First-principles data

Compound & Space group & System & Functional & Remark & Result & experiment \\
\hline
Zn4SnSiO8 & I-4 & -1.5% biaxial strain in the (110) plane, other dimensions held & PET-OMat-S (machine-learned potential) & without LO-TO splitting & highest zone-center phonon frequency 854 cm⁻¹ & - \\
CaCN$_{2}$ & R$\bar{3}$m, rhombohedral & - & PW91 & - & calculated smallest direct gap 4.369 eV & - \\
ZnSnPbCl$_{6}$ & P312, trigonal & - & PET-OMat-S (machine-learned potential) & - & lowest optical phonon at the zone centre (negative if imaginary) -56.08 cm⁻¹ & - \\
NbW$_{3}$S$_{2}$Se$_{6}$ & P3m1, trigonal & +3.6% equibiaxial strain in (0001) & vdW-DF & - & density of states within about 0.4 eV of the Fermi level 0.232 states/eV per atom & - \\
Co$_{2}$PdNi & Pmmm, orthorhombic & - & PBE & - & net magnetic moment 1.17 μB per atom & - \\
ZrHfO4 & P4/mmm & at 15 GPa & GW (G0W0 from LDA) & - & calculated band gap 5.22 eV & - \\
Sr$_{2}$TiSnO$_{6}$ & P4/mmm, tetragonal & +1% strain along [100], no Poisson relaxation & PBEsol & - & mean distance to the nearest neighbour 2.135 Å; shortest distance from Sr to its first shell of neighbours 2.811 Å; longest distance from Sr to its first shell of neighbours 2.839 Å & - \\
CuAlCr$_{4}$S$_{8}$ & F$\bar{4}$3m, cubic & -0.75% equibiaxial strain in (001) & PBEsol & - & net magnetic moment 0.85 μB per atom & - \\
IrPt$_{4}$Al$_{7}$ & P2/m, monoclinic & under 8 GPa & PBE & - & longest distance from Pt to its first shell of neighbours 2.957 Å; change in volume -5.293 % & - \\
Ga3Al2Sb5 & R3m & - & PBEsol & - & formation energy -0.12 eV per atom & - \\
wurtzite BP & P6$_{3}$mc, hexagonal & -0.5% equibiaxial strain in (0001) & LDA & - & hole mass (harmonic mean over directions) 0.376 m_e; energy relative to the unstrained cell 0.874 meV/atom; mean in-plane stress, positive in tension -2.492 GPa & - \\
YLuAl2O6 & P-3m1, trigonal & (10-10) biaxial strain, ε = +0.8% & PBE & - & volume 11.9 Å³ per atom & - \\
α-GeTe & - & - & LDA & - & elastic constant C33 56.58 GPa; elastic constant C44 41.62 GPa; Poisson's ratio (Hill average) 0.199; longitudinal speed of sound in a polycrystal 3.753 km/s; transverse speed of sound in a polycrystal 2.301 km/s; elastic Debye temperature 255.1 K & Poisson's ratio 0.25 (rhombohedral, ceramic, 300 K, derived from ultrasonic sound velocities), longitudinal speed of sound 2.98 km/s (polycrystal, 300 K, resonant ultrasound), transverse speed of sound 1.74 km/s (polycrystal, 300 K, resonant ultrasound), Debye temperature 205 K (trigonal, distorted NaCl, calorimetric, three-dimensional Debye fit, 50 K to room temperature) \\
YZn$_{3}$C$_{2}$ & P6/mmm, hexagonal & - & PBE & - & formation energy 0.62 eV per atom & - \\
C15 CaAl2 & Fd-3m & +3% biaxial strain in the (001) plane & PBEsol & - & calculated band gap 0.00 eV & - \\
ZrPtS4 & C2/m & +0.75% biaxial strain in the (100) plane & HSE06@PBE & - & calculated smallest direct gap 1.566 eV & - \\